DFT results

Ge₂O₆Sn (C2/c, No. 15)
functional: DFT (r2SCAN)
shear modulus: 50 GPa
Young's modulus: 124 GPa

LuO₅ScSi (C2/c, No. 15)
functional: DFT (r2SCAN)
shear modulus: 74 GPa
Young's modulus: 185 GPa

BaGa₄Se₇ (BGSe) (Pc, No. 7)
functional: DFT (r2SCAN)
shear modulus: 15 GPa
Young's modulus: 39 GPa
expt.: Young's modulus = 57.6 GPa (single crystal, 289.85 K, nanoindentation)

Al₄Ir₅Ta (P4/mmm, No. 123)
functional: r2SCAN+rVV10
shear modulus: 152 GPa
Young's modulus: 383 GPa

CaIn₂O₄ (calcium indate) (Fd-3m, No. 227)
functional: DFT (r2SCAN)
shear modulus: 41 GPa
Young's modulus: 112 GPa

AgInMg₂S₄ (Cm, No. 8)
functional: DFT (r2SCAN)
shear modulus: 17 GPa
Young's modulus: 47 GPa

Hf2InN (P63/mmc)
functional: DFT (r2SCAN)
shear modulus: 96 GPa
Young's modulus: 240 GPa

filled skutterudite LaRu₄Sb₁₂
functional: DFT-PBEsol
shear modulus: 54 GPa
Young's modulus: 139 GPa